We ran SevenNet-l3i5 (machine-learned potential) on a V_Y^{×} center in Y2TeO6 (R-3) (36-atom host supercell, chemical potentials taken from the elemental phases) and found that its ΔEf is 13.13 eV.
When a V_Sb^{×} center in Li3SbTe4 (P-43m) (32-atom host supercell) is calculated with PBE, the calculated max. energy gap near EF is 0.806 eV and the calculated electronic gap between occupied and empty levels is 0.000 eV.
In experiments on Li2CO3 (C2/c), the volume is 9.74 Å³/atom (diffraction). When Li2CO3 (C2/m) is calculated with MACE-MPA-0+D3(BJ) (machine-learned potential), the cell volume per atom is 8.8 A^3/atom.
We ran SCAN on ordered Sn0.5Ge0.5O2 (0 1 0) (Cmmm) (film thickness 6.6 Å) (remark: doubtful: it includes the strain energy of another functional's geometry) and found that its surface formation energy is 1.21 J/m2.
When Pd2CaSi2 (I4/mmm) is calculated with MACE-MPA-0 (machine-learned potential), the cell volume per atom is 17.7 A^3/atom.
When barium monosilicide (1 0 0) (Cmcm) (film thickness 9.9 Å) is calculated with r²SCAN+D3(BJ) (remark: doubtful: it includes the strain energy of another functional's geometry), the surface formation energy is 0.97 J/m2.
When CuPt-ordered Ga0.5Al0.5As (11-20) (R3m) (film thickness 8.1 Å) is calculated with r2SCAN, the VBM depth below vacuum is 5.44 eV.
We ran MACE-MPA-0 (machine-learned potential) on a nanosheet of B4P3N and found that its highest phonon frequency at q = 0 for the cell used in the calculation is 776.9 cm^-1.